Simulation summary

Mg2Si (Fm-3m), +3% uniaxial strain along [001] by DFT-PBE -> elastic strain energy 6.346 meV atom⁻¹, uniaxial stress (tension positive) 3.134 GPa
AlB2N2P (P3m1) by DFT-r2SCAN -> a-axis lattice constant 2.987 Å, c 7.422 Å, density ρ 3.115 g/cm³, mean distance to the closest neighbouring atom 1.654 Å, shortest bond length from Al to its first coordination sphere 1.851 Å, longest Al bond length in the first coordination shell 1.851 Å
zinc-blende AlP, (001) biaxial strain, ε = -1% by DFT-PBEsol -> elastic strain energy 1.687 meV atom⁻¹, mean in-plane stress σ∥ (positive = tensile) -1.296 GPa
rock-salt BaO (Fm-3m) by DFT (LDA) -> directional harmonic mean hole mass ⟨1/mh*⟩⁻¹ 0.931 mₑ
Al2NP (R3m) by DFT (LDA) -> formation energy from the elements -0.83 eV/atom
AlGaInP3 (P3m1) by HSE06@PBE -> calculated bandgap 1.95 eV
AlB2-type B2Sc (P6/mmm) by revPBE -> mean atomic volume 10.2 Å³ per atom; vs measured: volume 10.08 Å³/atom (diffraction)
As2Cd (I4122) by PET-MAD-S 1.6 (machine-learned potential) -> mean atomic volume 25.6 Å³ per atom
CNNaO (R3m), (0001) biaxial strain, ε = +2% by DFT-r2SCAN -> directional harmonic mean hole mass ⟨1/mh*⟩⁻¹ 2.420 mₑ, elastic strain energy 1.152 meV atom⁻¹, mean in-plane stress σ∥ (positive = tensile) 0.844 GPa
NaN3 (R-3m) by GW (G0W0 from PBE) -> calculated lowest direct band-gap energy E_dir 7.753 eV
CuIr2W (P4/mmm) by DFT-r2SCAN -> elastic tensor component C13 224.0 GPa, elastic tensor component C33 357.1 GPa, elastic tensor component C44 170.2 GPa, intraband plasma frequency ωp (isotropic average) 7.363 eV, ħω_p,ab 7.896 eV, intraband plasma frequency ωp (E ∥ c) 6.159 eV
D022 NbPd3 (I4/mmm) by PET-OMAD-S (machine-learned potential) -> formation energy from the elements -0.47 eV/atom
famatinite-type Ga3InP4 (I-42m) by PET-OMAD-S (machine-learned potential) -> elastic tensor component C44 50.30 GPa, ν_VRH 0.279, empirically estimated Vickers hardness 5.848 GPa, isotropic aggregate VP 5.387 km/s, transverse sound velocity vt of the polycrystalline aggregate 2.981 km/s, Debye temperature derived from elastic moduli 356.5 K
cubic SZn, (001) biaxial strain, ε = -1.5% by DFT-PBEsol -> directional harmonic mean hole mass ⟨1/mh*⟩⁻¹ 0.355 mₑ, elastic strain energy 2.801 meV atom⁻¹, mean in-plane stress σ∥ (positive = tensile) -1.468 GPa; vs measured: unstrained SZn (zincblende, F-43m): hole mass 0.59 m_e (300 K)
zinc-blende GaSb (F-43m), -2% uniaxial strain parallel to [001] by DFT-PBEsol -> Debye temperature derived from elastic moduli 255.4 K; vs measured: unstrained GaSb (F-43m): Debye temperature 266 K
L12 Ag3Mg, (001) biaxial strain, ε = -2.4% by DFT-r2SCAN -> bulk resistivity × MFP, basal plane 8.772 10⁻¹⁶ Ω m², out-of-plane (c-axis) ρλ product 8.208 10⁻¹⁶ Ω m², mean in-plane stress σ∥ (positive = tensile) -1.679 GPa
face-centered cubic Au, (001) biaxial strain, ε = -2% by DFT-PBE -> electronic density of states near the Fermi level (within about 0.2 eV) 0.283 states/eV per atom, mean Fermi speed 13.71 10⁵ m/s, intraband plasma frequency ωp (isotropic average) 8.912 eV, ħω_p,ab 8.906 eV, intraband plasma frequency ωp (E ∥ c) 8.923 eV, direction-averaged ρλ 8.629 10⁻¹⁶ Ω m²; vs measured: unstrained Au (Fm-3m): plasma energy 9.1 eV (Drude model parameter), plasma energy 9.03 eV
PbFCl-type ClFSr by PET-OMAD-S (machine-learned potential) (remark: without LO-TO splitting) -> highest phonon wavenumber at q = 0 (without LO–TO splitting) 305 cm^-1
marcasite-type RuTe2 (Pnnm) by DFT-PBEsol -> bulk modulus B 124 GPa
F2HLi (R-3m) by DFT-PBEsol -> Voigt–Reuss–Hill shear modulus 19.51 GPa, E_VRH 52.08 GPa, elastic tensor component C11 73.34 GPa, elastic tensor component C12 22.35 GPa, elastic tensor component C13 31.18 GPa
β-cristobalite-type GeO2 (I-42d) by DFT-PBEsol (remark: doubtful) -> mean distance to the closest neighbouring atom 1.754 Å, a-axis lattice constant 5.078 Å, average distance from the Ge site to its 4 nearest neighbors 1.754 Å
YScInN3 (P3m1) by DFT-PBEsol -> bulk modulus B 185 GPa
zinc-blende CdSe (F-43m), (001) biaxial strain, ε = +2.4% by Stillinger-Weber (force field) -> mean atomic volume 28.4 Å³ per atom; vs measured: unstrained CdSe (P63mc): volume 28.05 Å³/atom (diffraction)
Be (P63/mmc), +1.5% equibiaxial strain in (10-10), other strain components zero by DFT-r2SCAN -> electronic density of states near the Fermi level (within about 0.2 eV) 0.058 states/eV per atom, intraband plasma frequency ωp (isotropic average) 5.732 eV, direction-averaged ρλ 20.13 10⁻¹⁶ Ω m², elastic strain energy 3.728 meV atom⁻¹, mean in-plane stress σ∥ (positive = tensile) 4.926 GPa
beta-MoB2 (R-3m), +1% biaxial strain in the (0001) plane by DFT-PBE -> calculated bandgap 0.00 eV; vs measured: unstrained MoB2 (phase not stated): band gap 0 eV (a metal, no gap)
antifluorite Li2Te (Fm-3m), +2.4% uniaxial strain along [111] by PET-OMAD-S+D3(BJ) (machine-learned potential) -> elastic strain energy 1.919 meV atom⁻¹, uniaxial stress (tension positive) 1.211 GPa
InGaAlN3 (P3m1) by DFT-PBEsol -> elastic tensor component C33 360.0 GPa, elastic tensor component C44 66.65 GPa, ν_VRH 0.291, empirically estimated Vickers hardness 12.38 GPa, isotropic aggregate VP 7.001 km/s, transverse sound velocity vt of the polycrystalline aggregate 3.800 km/s
Mg2NNi3 (R-3m) by SevenNet-0 (machine-learned potential) -> Voigt–Reuss–Hill shear modulus 56.61 GPa, E_VRH 151.1 GPa, elastic tensor component C11 223.6 GPa, elastic tensor component C12 103.3 GPa, elastic tensor component C13 101.4 GPa, elastic tensor component C33 332.3 GPa
MgZnSe2 (P3m1) by DFT (LDA) -> directional harmonic mean hole mass ⟨1/mh*⟩⁻¹ 0.328 mₑ, Voigt–Reuss–Hill shear modulus 20.23 GPa, E_VRH 54.53 GPa, elastic tensor component C11 88.87 GPa, elastic tensor component C12 47.34 GPa
GaN2Sc (R-3m), under 4 GPa pressure by TASK -> calculated bandgap 2.24 eV
NSc3Y (Pm-3m) by PET-MAD-S 1.6 (machine-learned potential) -> elastic tensor component C11 74.04 GPa, elastic tensor component C12 76.11 GPa, elastic tensor component C44 52.98 GPa
AlB2P2Sb (I-4m2) by HSE06@PBE -> calculated lowest direct band-gap energy E_dir 0.866 eV